Calculated properties

| formula | space group | system | method | remark | computed direct band gap [eV] | expt. |
|---|---|---|---|---|---|---|
| platinum disulfide | P-3m1 | under uniaxial strain of -0.5% in the [11-20] direction | PBE+D3(BJ) | doubtful: the gap is so narrow that the bands may be crossed or inverted | 0.659 | - |
| VTaK2O6 | P4/mmm | lattice fixed to that of K2TaNbO6 | DFT-PBE | doubtful: the gap is so narrow that the bands may be crossed or inverted | 0.693 | - |
| SnPb5S3Se3 | Cm | - | HSEsol | - | 0.402 | - |
| CsH2PO3Te | Cm | - | PBE0@PBE | - | 4.474 | - |
| BaSrTi2O6 | Cm | - | DFT-PBEsol | - | 2.615 | BaSrTi2O6 (alloy, Pm-3m): smallest direct gap = 3.96 eV (film, optical transmittance) |
| In4P2AsSb | Cm | - | mBJ | - | 0.299 | - |
| InAlN2 | Cm | - | rev-vdW-DF2 | - | 1.114 | Al0.5In0.5N (alloy, wurtzite, P63mc): optical gap = 2.56 eV (film, sputtered on sapphire, degenerate n-type 10^20-10^21 cm-3, Burstein-Moss shifted) |
| Li2K2TeSe3 | P3m1 | under 0.5 GPa | HSE06@PBE | - | 1.277 | - |
| Pb2ZrSnO6 | Pmm2 | +1% biaxial strain in the (001) plane, other dimensions held | HSE06@PBE | - | 3.333 | - |
| sodium hydrosulfide | P21/m | under +1.8% shear between [001] and [010] | GW (G0W0 from PBE) | - | 5.309 | - |
| GeSi4C5 | R3m | - | DFT-PBEsol | - | 3.279 | - |
| CaSe2 | I4/mmm | +2% uniaxial strain along [001] | HSE06@PBE | - | 1.117 | - |
| MgHg3S4 | Pm | - | HSE06@PBE | - | 1.172 | - |
| AlGaSb2 | P3m1 | - | DFT-PBE | - | 0.197 | - |
| CdY2Se4 | P3m1 | under 1.5 GPa | DFT-HSE06 | - | 1.125 | - |
| WO3 | P-421m | - | HSE06@PBE | - | 2.901 | WO3 (P21/c): smallest direct gap = 3.5 eV (direct optical gap, photoelectrochemical) |
| Zn4SnGeSi2N8 | P1 | -2% biaxial strain in the (001) plane | DFT (LDA) | - | 2.359 | - |
| antifluorite Rb2O | Fm-3m | - | DFT-PBE | - | 2.254 | - |
| chalcopyrite-type zinc tin antimonide | - | - | HSEsol | - | 0.500 | band gap = 0.4 eV |
| GeSiO4 | P21 | +1.6% biaxial strain in the (001) plane | GLLB-SC | - | 7.319 | - |
| Cd6S3Se2Te | P3m1 | - | DFT-HSE06 | - | 0.706 | - |
| calcite (calcium carbonate) | - | +1.6% (0001) biaxial strain, out-of-plane dimension fixed | HSE06@PBE | - | 7.401 | - |
| TaBiSr2O6 | Pmm2 | under 2 GPa | DFT-r2SCAN | - | 2.578 | - |
| InGaAl2O6 | Cm | - | DFT-PBEsol | - | 2.561 | - |
| In7P5As2 | Imm2 | ordered, space group Imm2, 43% unlike pairs | SCAN | - | 0.624 | - |
| Au2P3 | C2/m | - | HSEsol | doubtful: the gap is so narrow that the bands may be crossed or inverted | 0.561 | - |
| Mo4S6SeTe | Pm | under +1.5% shear between [010] and [001] | HSE06@PBE | - | 1.647 | - |
| SnHfSi2O8 | I-4m2 | - | r2SCAN0 | - | 5.487 | - |
| AlGaLu2O6 | Cm | - | DFT-PBEsol | - | 3.174 | - |
| In2GaAlO6 | P-6m2 | -1.5% biaxial strain in the (0001) plane | HSE06@PBE | - | 3.590 | - |
| AlGaN2 | P3m1 | - | PBE+SOC | - | 2.953 | - |
| Ga2MgSiO6 | P-6m2 | - | DFT-r2SCAN | - | 1.033 | - |